TlCuSe (P4/nmm) | LDA | volume 21 Å³ per atom
Y5Ge2O12 (C2/m), under uniaxial strain of -1.2% in the [100] direction | MACE-MPA-0 (machine-learned potential) | volume 13 Å³ per atom
SrRhIrGe2 (I-4m2) | PBEsol | volume 19 Å³ per atom
W4Ni (I4/m), -3% biaxial strain in the (001) plane | r2SCAN | volume 15 Å³ per atom
In2AlPAs2 (Pm) | r2SCAN | volume 26 Å³ per atom
RuNi2Al3 (P-3m1), (11-20) plane strained biaxially by -0.75% | HSE06 | volume 12 Å³ per atom
NiAl4 (I4/m), (001) plane strained biaxially by +1.2% | EAM (force field) | volume 14 Å³ per atom
Ba2GeF8 (C2/m) | r2SCAN | volume 17 Å³ per atom
YAu2Zn5 (Immm) | PBEsol | volume 17 Å³ per atom
AuCu2GaS4 (Ama2) | PET-OMAD-S (machine-learned potential) | volume 19 Å³ per atom
PdAu4Ag3 (I4/mmm) | EAM (force field) | volume 17 Å³ per atom
SbAlBr6 (C2/m) | PET-OMat-S+D3(BJ) (machine-learned potential) | volume 34 Å³ per atom
BaNiO3 (P6_3mc) | PBEsol | volume 13 Å³ per atom; vs experiment: volume 13.20 Å³/atom (diffraction)
Sr2MnWO6 (P21/c) | CHGNet 0.3.0 (machine-learned potential) (remark: not the ground state) | volume 14 Å³ per atom; vs experiment: volume 12.92 Å³/atom (diffraction)
Sr2AlNbO6 (Fm-3m) | r2SCAN | volume 12 Å³ per atom
Au4Ag2Cd3 (C2/m) | MACE-MPA-0 (machine-learned potential) | volume 19 Å³ per atom
TaNb3Mo3Al (R3) | PBEsol | volume 16 Å³ per atom
C11H8BrN3O (P-1) | PET-OMat-S+D3(BJ) (machine-learned potential) | volume 11 Å³ per atom; vs experiment: volume 10.80 Å³/atom (173 K, diffraction)
NiSeO3 (Pnma) | MACE-MPA-0 (machine-learned potential) (remark: not the ground state) | volume 12 Å³ per atom
CS2 (Cmce), (010) plane strained biaxially by +3% | PET-OMat-S+D3(BJ) (machine-learned potential) | volume 26 Å³ per atom
KNaAl2Ge2 (P4mm), at 2 GPa | PET-OMAD-S (machine-learned potential) | volume 22 Å³ per atom
CrAu5 (Cmmm), -1.2% uniaxial strain along [010] | PBEsol | volume 17 Å³ per atom
AlSb (P6_3/mmc) | vdW-DF2 | volume 27 Å³ per atom; vs experiment: AlSb (F-43m): volume 28.86 Å³/atom (diffraction)
C20H8S2 (P2_1/c) | HSE06+D3 | volume 11 Å³ per atom; vs experiment: volume 10.75 Å³/atom (173 K, diffraction)